Computed values

DFT (LDA) predicts that orthorhombic Sc2InN3 (Immm) has a CBM effective mass of 0.39 m0.
MACE-MPA-0 (machine-learned potential) predicts that monoclinic In5PAs2Sb2 (Cm) (remark: without LO-TO splitting) has a highest-frequency Γ mode without LO–TO splitting of 293 cm⁻¹.
PET-OMat-S (machine-learned potential) gives hcp cobalt (P6_3/mmc) a V/N of 10.8 Å3/atom. In the lab, Co (P63/mmc) shows a volume of 11.07 Å³/atom (diffraction).
BLYP gives Mg2SSe (P3m1) a hole effective mass (harmonic mean over directions) of 0.676 m0.
PET-OMat-S (machine-learned potential) gives hexagonal YPt4B (P6/mmm) a Voigt–Reuss–Hill shear modulus of 64.80 GPa, a Hill-averaged Young's modulus of 173.8 GPa, an elastic stiffness constant C11 of 289.1 GPa, an elastic stiffness constant C12 of 125.0 GPa, an elastic stiffness constant C13 of 126.6 GPa and an elastic stiffness constant C33 of 302.1 GPa.
DFT-r2SCAN predicts that triclinic Sr2MnS3O9 (P-1) has a largest local magnetic moment (spin contribution) of 4.560 μ_B.
HSEsol gives a 2D form of CrGeTe3 (chromium germanium telluride) a net spin moment of 0.60 μ_B/atom.
Stillinger-Weber (force field) gives hexagonal ordered Hg0.5Zn0.5Te (P6_3mc) a V/N of 30.9 Å3/atom.